Simulation summary

DFT-LDA predicts that Bi2Pb2NaRb (space group P3m1) (remark: doubtful: it includes the strain energy of another functional's geometry) has a ΔH_f of -0.22 eV/atom.
DFT (PBEsol) predicts that C40 tantalum disilicide (space group P6_422) (ε_biax = +0.75% in the (0001) plane) has a mean density of states in a window of roughly ±0.2 eV centred on E_F of 0.358 states/eV per atom, an elastic strain energy of 2.098 meV atom⁻¹ and a ⟨σ_∥⟩ (tension positive) of 3.182 GPa.
PET-MAD-S 1.6 (machine-learned potential) predicts that Pb4SSe3 (space group R-3m) has an elastic constant C44 of 37.60 GPa, a Poisson's ratio from the Hill-averaged bulk and shear moduli of 0.295, a v_L (polycrystal) of 3.198 km/s, a transverse acoustic velocity v_T in polycrystalline form of 1.723 km/s and a Debye temperature derived from elastic moduli of 186.7 K.
HSE06+D3 predicts that C8H4N2S2 (space group P2_1/c) has an average volume per atom of 12.1 Å^3/atom. As measured, it has a volume of 11.69 Å³/atom (153 K, diffraction).